Computed values

At the DFT (r2SCAN) level, CdHgZn2Te4 [Cm] (-0.5% biaxial strain in the (001) plane) shows a unit-cell parameter a of 14.86 Å, a cell parameter along the b axis of 4.454 Å, a c of 7.779 Å, a density of 6.242 g cm⁻³, a ⟨d$_{NN}$⟩ of 2.694 Å and a minimum first-shell distance around Cd of 2.793 Å. According to DFT (r2SCAN), AlAuV$_4$C$_2$ [P-6m2] has a unit-cell parameter a of 2.916 Å, a c of 13.16 Å, a density of 7.740 g cm⁻³ and a ⟨d$_{NN}$⟩ of 2.194 Å. According to DFT (r2SCAN), Cd$_2$GeSe$_4$ [Fmm2] has a unit-cell parameter a of 8.726 Å, a cell parameter along the b axis of 8.727 Å, a c of 10.58 Å, a density of 5.056 g cm⁻³ and a ⟨d$_{NN}$⟩ of 2.452 Å. According to DFT (r2SCAN), Sn$_2$CdCa$_4$ [R-3m] (at 4 gigapascals) has a unit-cell parameter a of 5.219 Å, a c of 25.45 Å, a density of 4.233 g cm⁻³, a ⟨d$_{NN}$⟩ of 3.159 Å, a minimum first-shell distance around Sn of 3.135 Å and a distance from Sn to its farthest first-shell neighbor of 3.248 Å. According to DFT (r2SCAN), Y$_4$C$_3$ [R-3m] (at 4 gigapascals) has a unit-cell parameter a of 3.571 Å, a c of 35.55 Å, a density of 4.971 g cm⁻³, a ⟨d$_{NN}$⟩ of 2.419 Å and a mean C-site bond distance (CN = 6) of 2.500 Å. According to DFT (PBEsol), Ru$_2$DyBP [Cmcm] (under biaxial strain of -1.5% in the (001) plane) has a unit-cell parameter a of 3.759 Å, a cell parameter along the b axis of 10.80 Å, a c of 7.093 Å, a density of 9.373 g cm⁻³, a ⟨d$_{NN}$⟩ of 2.149 Å and a minimum first-shell distance around Ru of 1.904 Å. According to DFT (r2SCAN), MgIn7La4Pt2Li2 [P1] (-1.5% biaxial strain in the (001) plane) has a unit-cell parameter a of 5.871 Å, a cell parameter along the b axis of 8.702 Å, a c of 8.817 Å, a density of 7.807 g cm⁻³, a ⟨d$_{NN}$⟩ of 2.865 Å and a distance from Li to its farthest first-shell neighbor of 3.426 Å. According to DFT (r2SCAN), Ag4Al3 [I4mm] has a unit-cell parameter a of 2.857 Å, a c of 28.49 Å, a density of 7.318 g cm⁻³, a ⟨d$_{NN}$⟩ of 2.819 Å, a minimum first-shell distance around Ag of 2.789 Å and a distance from Ag to its farthest first-shell neighbor of 2.952 Å. According to DFT (PBEsol), Co$_4$PdPt$_3$ [P4mm] (spin-paired calculation) has a unit-cell parameter a of 2.640 Å, a c of 14.32 Å, a density of 15.43 g cm⁻³ and a ⟨d$_{NN}$⟩ of 2.529 Å. At the DFT (r2SCAN) level, Co$_9$Zr$_2$Hf [R-3m] (under biaxial strain of +1% in the (0001) plane) shows a unit-cell parameter a of 4.772 Å, a c of 23.33 Å, a density of 9.649 g cm⁻³, a ⟨d$_{NN}$⟩ of 2.449 Å, a minimum first-shell distance around Hf of 2.755 Å and a distance from Hf to its farthest first-shell neighbor of 3.222 Å. Experimentally, unstrained Hf2S (P63/mmc) has a = 3.377, c = 11.851 Å (powder, X-ray diffraction) and a density of 11 g/cm³ (x-ray). At the DFT (r2SCAN) level, Hf2S [P63/mmc] (-0.8% uniaxial strain along [1-100]) shows a unit-cell parameter a of 3.364 Å, a c of 11.76 Å, a density of 11.15 g cm⁻³, a ⟨d$_{NN}$⟩ of 2.622 Å, a minimum first-shell distance around S of 2.622 Å and a distance from S to its farthest first-shell neighbor of 2.628 Å. At the DFT (r2SCAN) level, BaAsF [Cmcm] shows a unit-cell parameter a of 4.486 Å, a cell parameter along the b axis of 14.78 Å, a c of 4.365 Å, a density of 5.307 g cm⁻³ and a ⟨d$_{NN}$⟩ of 2.599 Å. According to r2SCAN+D3(BJ), W$_2$TaS$_2$Se$_4$ [P3m1] (at 1 gigapascals) has a unit-cell parameter a of 3.295 Å, a c of 19.34 Å, a density of 8.481 g cm⁻³, a ⟨d$_{NN}$⟩ of 2.502 Å, a minimum first-shell distance around S of 2.456 Å and a distance from S to its farthest first-shell neighbor of 2.459 Å. When DyNbO4 (C2/c) is measured, b = 11 Å (diffraction, on the paper's own axes). At the DFT (PBEsol) level, DyNbO4 [C2/c] shows a unit-cell parameter a of 7.001 Å, a cell parameter along the b axis of 10.92 Å, a c of 5.058 Å, a density of 7.285 g cm⁻³, a ⟨d$_{NN}$⟩ of 1.954 Å and a conventional unit-cell parameter β of 131.2 °. According to hybrid DFT (HSE06), PbZr$_2$SrBa$_2$O$_9$ [P-3m1] has a unit-cell parameter a of 5.931 Å, a c of 7.281 Å, a density of 6.707 g cm⁻³ and a ⟨d$_{NN}$⟩ of 2.257 Å. According to DFT (r2SCAN), Cu$_8$Ge [I4/mmm] (under biaxial strain of +1% in the (001) plane) has a unit-cell parameter a of 7.691 Å, a c of 3.632 Å, a density of 8.980 g cm⁻³, a ⟨d$_{NN}$⟩ of 2.540 Å, a minimum first-shell distance around Ge of 2.578 Å and a distance from Ge to its farthest first-shell neighbor of 2.582 Å. According to DFT (r2SCAN), ZrMoSi [Pnma] (+1% biaxial strain in the (100) plane) has a unit-cell parameter a of 6.930 Å, a cell parameter along the b axis of 3.561 Å, a c of 8.301 Å, a density of 6.980 g cm⁻³, a ⟨d$_{NN}$⟩ of 2.610 Å and a minimum first-shell distance around Zr of 2.751 Å. According to hybrid DFT (HSE06), MnAg$_2$Cl$_4$ [I-4] has a unit-cell parameter a of 5.834 Å, a c of 12.01 Å, a density of 3.352 g cm⁻³ and a ⟨d$_{NN}$⟩ of 2.449 Å. At the r2SCAN+rVV10 level, SnPb$_2$S$_3$ [Amm2] (-0.5% axial strain in the [001] direction) shows a unit-cell parameter a of 12.58 Å, a cell parameter along the b axis of 4.113 Å, a c of 11.63 Å, a density of 6.947 g cm⁻³, a ⟨d$_{NN}$⟩ of 2.650 Å and a minimum first-shell distance around Sn of 2.530 Å. At the DFT (r2SCAN) level, V$_4$CaO$_{10}$ [Pmm2] (spin-polarized, FM) shows a unit-cell parameter a of 3.596 Å, a cell parameter along the b axis of 11.30 Å, a c of 4.726 Å, a density of 3.492 g cm⁻³ and a ⟨d$_{NN}$⟩ of 1.776 Å. According to r2SCAN+D3(BJ), Ti$_2$AsPSe$_8$ [C2/m] (under biaxial strain of -2.4% in the (001) plane) has a unit-cell parameter a of 11.77 Å, a cell parameter along the b axis of 6.782 Å, a c of 8.630 Å, a density of 5.369 g cm⁻³, a ⟨d$_{NN}$⟩ of 2.505 Å and a minimum first-shell distance around Se of 2.467 Å. According to DFT (r2SCAN), ordered Mn$_8$Sn$_{0.5}$Ge$_{0.5}$ [C2/m] (+1.2% axial strain in the [010] direction) has a unit-cell parameter a of 8.318 Å, a cell parameter along the b axis of 7.647 Å, a c of 7.018 Å, a density of 8.774 g cm⁻³, a ⟨d$_{NN}$⟩ of 2.328 Å and a minimum first-shell distance around Ge of 2.563 Å. According to DFT (PBEsol), Ag$_2$FeSc$_6$ [Amm2] (under biaxial strain of -0.8% in the (010) plane) has a unit-cell parameter a of 3.466 Å, a cell parameter along the b axis of 14.01 Å, a c of 7.410 Å, a density of 4.998 g cm⁻³, a ⟨d$_{NN}$⟩ of 2.688 Å and a minimum first-shell distance around Fe of 2.528 Å. According to hybrid DFT (HSE06), MoPbF$_6$ [P312] (-1.5% axial strain in the [0001] direction) has a unit-cell parameter a of 5.548 Å, a c of 5.310 Å, a density of 4.894 g cm⁻³, a ⟨d$_{NN}$⟩ of 2.022 Å, a minimum first-shell distance around F of 1.957 Å and a distance from F to its farthest first-shell neighbor of 1.957 Å. According to r2SCAN+D3(BJ), ordered WS$_{1.5}$Se$_{0.5}$ [Cm] (under biaxial strain of -1.2% in the (100) plane) has a unit-cell parameter a of 12.80 Å, a cell parameter along the b axis of 3.165 Å, a c of 5.476 Å, a density of 8.207 g cm⁻³, a ⟨d$_{NN}$⟩ of 2.416 Å and a minimum first-shell distance around W of 2.392 Å. According to DFT (r2SCAN), Ga$_3$Co$_4$V [I4/mmm] has a unit-cell parameter a of 4.036 Å, a c of 11.45 Å, a density of 8.832 g cm⁻³ and a ⟨d$_{NN}$⟩ of 2.463 Å. According to DFT (r2SCAN), ordered CsMg$_{0.5}$Cd$_{0.5}$Sb$_{0.75}$As$_{0.25}$ [Fmm2] (at 1.5 gigapascals) has a unit-cell parameter a of 9.553 Å, a cell parameter along the b axis of 9.591 Å, a c of 17.50 Å, a density of 5.160 g cm⁻³, a ⟨d$_{NN}$⟩ of 3.119 Å and a minimum first-shell distance around Sb of 2.906 Å. According to DFT (r2SCAN), BaAu2AlSn [P4/nmm] (at 0.5 GPa) has a unit-cell parameter a of 4.781 Å, a c of 10.65 Å, a density of 9.237 g cm⁻³, a ⟨d$_{NN}$⟩ of 2.836 Å, a minimum first-shell distance around Au of 2.550 Å and a distance from Au to its farthest first-shell neighbor of 2.929 Å. According to DFT (r2SCAN), ordered Ge$_{0.4}$Si$_{0.6}$ [Imma] has a unit-cell parameter a of 3.906 Å, a cell parameter along the b axis of 3.908 Å, a c of 27.60 Å, a density of 3.618 g cm⁻³ and a ⟨d$_{NN}$⟩ of 2.378 Å. At the hybrid DFT (HSE06) level, MgSr$_2$O$_2$I$_2$ [C2/m] shows a unit-cell parameter a of 12.13 Å, a cell parameter along the b axis of 4.143 Å, a c of 8.301 Å, a density of 4.554 g cm⁻³, a ⟨d$_{NN}$⟩ of 2.424 Å and a conventional unit-cell parameter β of 121.9 °. At the DFT (r2SCAN) level, Au$_3$Sr$_4$Sb [I4/mmm] shows a unit-cell parameter a of 5.500 Å, a c of 15.43 Å, a density of 7.564 g cm⁻³, a ⟨d$_{NN}$⟩ of 3.313 Å, a minimum first-shell distance around Sb of 3.382 Å and a distance from Sb to its farthest first-shell neighbor of 3.382 Å. According to r2SCAN+D3(BJ), Mo$_3$Nb$_2$Se$_{10}$ [Cm] (under biaxial strain of -3.6% in the (001) plane) has a unit-cell parameter a of 12.48 Å, a cell parameter along the b axis of 3.245 Å, a c of 15.12 Å, a density of 7.099 g cm⁻³, a ⟨d$_{NN}$⟩ of 2.528 Å and a minimum first-shell distance around Nb of 2.533 Å.